First-principles data

Calculations on chalcopyrite MgGeAs₂ with optB86b-vdW yield a calculated Eg of 0.6 eV.

With DFT (r2SCAN), we obtain for ScZr₃Sb₂ (space group P4mm) a calculated Eg of 0.0 eV.

Calculations on Hg₈Zn₃RuTe₁₂ (space group P1) with r2SCAN+rVV10 yield a calculated Eg of 0.0 eV.

With HSEsol, we obtain for PbMg11Cd4Te16 (space group I-42m) (no spin) a calculated Eg of 1.9 eV.

Calculations on Th₄C₃ (space group R3̄m) (spin-unpolarized) with r2SCAN+D4 yield a calculated Eg of 0.0 eV.

With hybrid DFT (HSE06), we obtain for MgFeGaO4 (space group P4122) a calculated Eg of 3.2 eV.

With r2SCAN0, we obtain for Ba₂₄Sr₇PbO₃₂ (space group R3m) a calculated Eg of 4.3 eV.

With HSEsol, we obtain for Ag₄BiZn₇In₄Te₁₆ (space group I4̄) a calculated Eg of 0.0 eV.

With HSE06 with spin-orbit coupling, we obtain for Bi₃GaS₆ (space group Cmc2₁) a calculated Eg of 1.5 eV.

With r2SCAN+rVV10, we obtain for YAg₂In (space group Fm3̄m) a calculated Eg of 0.0 eV.

With hybrid DFT (HSE06), we obtain for Na₂Zn₂Si₂O₇ (space group Ama2) a calculated Eg of 5.3 eV.

Calculations on hexagonal ZnTe (space group P6₃mc) with DD-r2SCANH with spin-orbit coupling yield a calculated Eg of 2.3 eV. Measurements on ZnTe (P63mc) find a band gap of 2.3 eV (nanostructure, micro-photoluminescence of single nanowires at room temperature).